First-principles data

- rhombohedral Li2Br3 (space group R-3c): DFT-PBEsol E_form -1.21 eV per atom
- tetragonal Al2MnAg (space group P4/mmm): DFT-PBE near-Fermi-level density of states (DOS, window half-width ≈ 0.2 eV) 0.458 states/eV per atom, average vF 4.059 10⁵ m/s, spin polarization near the Fermi level -11.41 %, maximum site-projected spin moment 2.079 μB
- orthorhombic ordered Ta0.4Nb0.6P (space group Amm2): DFT (r2SCAN) near-Fermi-level density of states (DOS, window half-width ≈ 0.2 eV) 0.168 states/eV per atom
- cubic LaAlO3, -1.5% uniaxial deformation along [110]: CHGNet 0.3.0+D3(BJ) (machine-learned potential) mean atomic volume 10.7 Å^3/atom; vs observed: unstrained LaAlO3 (Pm-3m): volume = 11.11 Å³/atom (diffraction)
- orthorhombic KMgMnF6 (space group Imma): PBE+U theoretical k-mesh bandgap (can be wider than the actual bandgap, values under 0.1 eV given as 0) 2.02 eV
- rhombohedral MgGeTi2O6 (space group R3), ε_biax = +3% in the (11-20) plane: DFT-PBEsol mean atomic volume 11.2 Å^3/atom
- orthorhombic TiFeO4 (space group C222), -1.5% uniaxial deformation along [110]: DFT-PBEsol near-Fermi-level density of states (DOS, window half-width ≈ 0.4 eV) 0.403 states/eV per atom, maximum site-projected spin moment 2.055 μB, ΔE vs. the undeformed cell 1.203 meV per atom, axial stress under uniaxial loading (tensile positive) -2.175 GPa
- tetragonal Al2AsN (space group P-4m2): SevenNet-l3i5 (machine-learned potential) (remark: doubtful: it relaxed to a cell whose proportions differ from the given one's by over 8%) E_form -0.64 eV per atom
- hexagonal MoTaTe4 (space group P-6m2), ε_biax = -1% in the (0001) plane: rev-vdW-DF2 mean atomic volume 25.7 Å^3/atom
- monoclinic LuAlTa2O8 (space group P2): SevenNet-l3i5 (machine-learned potential) compression modulus 183 GPa
- cubic Mg3MnO4 (space group Pm-3m), ε_biax = +1% in the (001) plane: DFT-PBEsol magnetic moment per atom 0.00 Bohr magnetons per atom
- K2S3 (space group Cmc21): DFT-PBEsol mass density 2.238 g/cm³, average nearest-neighbor distance 2.506 Å, a-axis length 7.151 Å, b-axis lattice constant 9.977 Å, lattice constant c 7.254 Å, K-site bond distance averaged over the first neighbor shell 3.260 Å; vs observed: density = 2.146 g/cm³ (X-ray density), a = 7.309, b = 9.914, c = 7.473 Å (diffraction, on the paper's own axes)